## Zr2Co [I4/mcm]
r2SCAN0 results
spin magnetic moment μ_S on the zirconium atom: 0.32 μB
spin magnetic moment μ_S on the cobalt atom: 1.83 μB

## orthorhombic LuFeO3 [Pnma]
r2SCANh results
calculated direct band gap: 3.11 eV
experimental value: optical gap = 2.06 eV (orthorhombic perovskite, powder, UV-visible absorbance)

## trigonal PtSe2 [#164]
r2SCAN0 results
remark: it relaxed far from the starting structure
calculated bandgap: 1.9 eV
experimental value: PtSe2 (1T, P-3m1): band gap = 0.62 eV (film, bilayer, scanning tunneling spectroscopy)

## tetragonal ZnBr2 [#142]
r2SCAN-L results
unit-cell parameter a: 11.650 Å
c-axis length: 21.695 Å
experimental value: a = 11.389, c = 21.773 Å (diffraction)

## monoclinic LiV3O8 [#11]
vdW-DF3-opt2 results
atomic volume: 11 Å^3/atom
experimental value: volume = 11.48 Å³/atom (diffraction)

## monoclinic Ag2MoI4O14 [#15], on the r2SCAN structure
DD-RSH-CAM with spin-orbit coupling results
calculated direct band gap: 4.51 eV

## trigonal MnBr2 [#164]
optB88-vdW results
calculated bandgap: 1.9 eV
experimental value: MnBr2 (P-3m1): band gap = 4.4 eV (film, 1 layer, 1.7 K, scanning tunnelling spectroscopy)

## orthorhombic LaFeO3 [Pnma], on the r2SCAN+U structure
CAM-B3LYP results
calculated direct band gap: 6.73 eV